DFT results

WC-type NbN [P-6m2], at 2.5 GPa
functional: PBEsol
volume per atom: 11 Å3/atom
measured: NbN (P-6m2) at ambient pressure: volume 10.44 Å³/atom (diffraction)

cubic Ag7In [No. 225]
functional: r2SCAN
volume per atom: 18 Å3/atom

Pb3Zn2HgTe6 [C2/m]
functional: HSEsol
volume per atom: 28 Å3/atom

orthorhombic CaO2 [No. 63], +1.5% (001) biaxial strain
functional: PBEsol
volume per atom: 14 Å3/atom

Mg3Sr3As4P2 [P-62m]
functional: HISS
volume per atom: 25 Å3/atom

monoclinic LuTaS4 [No. 15], under uniaxial strain of +1% in the [001] direction
functional: PET-MAD-S 1.6 (machine-learned potential)
volume per atom: 21 Å3/atom

Sn3Pb2Si3 [P3m1]
functional: PET-OMat-S (machine-learned potential)
volume per atom: 32 Å3/atom

RuTeF [P3m1]
functional: rVV10
volume per atom: 19 Å3/atom

GaBiSSe3 [P1]
functional: LDA
volume per atom: 28 Å3/atom

RuWO5 [Amm2]
functional: MACE-MPA-0 (machine-learned potential)
volume per atom: 14 Å3/atom

tetragonal ordered Ti1.5Hf0.5In [No. 123]
functional: PBEsol
volume per atom: 19 Å3/atom

cubic Cs2SrMnI6 [No. 225]
functional: HSE06
volume per atom: 46 Å3/atom

rhombohedral TlAsS2 [No. 160]
functional: MACE-MPA-0 (machine-learned potential)
volume per atom: 24 Å3/atom
measured: TlAsS2 (P21/c): volume 25.65 Å³/atom (diffraction)

CaBi2O4 [C2/m]
functional: LDA
volume per atom: 16 Å3/atom

VRuNi2 [P4/mmm]
functional: HSE06
volume per atom: 12 Å3/atom

CdSc2S4 [P-42m]
functional: N12
volume per atom: 26 Å3/atom

hexagonal CdHOBr [No. 186], +3% (0001) biaxial strain
functional: r2SCAN
volume per atom: 17 Å3/atom

IrCo2Al3 [Cmmm]
functional: optB86b-vdW
volume per atom: 12 Å3/atom

monoclinic ZnN6 [No. 14]
functional: r²SCAN+D3(BJ)
volume per atom: 13 Å3/atom

orthorhombic Rb3AuI2 [No. 71]
functional: PBEsol
volume per atom: 46 Å3/atom

monoclinic AlGa3N2PAs [No. 8]
functional: PBEsol
volume per atom: 16 Å3/atom

BaGe2Sn3 [P6/mmm]
functional: SevenNet-0 (machine-learned potential)
volume per atom: 29 Å3/atom

orthorhombic Hf4Nb4InSn [No. 65]
functional: LDA
volume per atom: 19 Å3/atom

LaPt4Zn [Cmmm]
functional: HSE06
volume per atom: 18 Å3/atom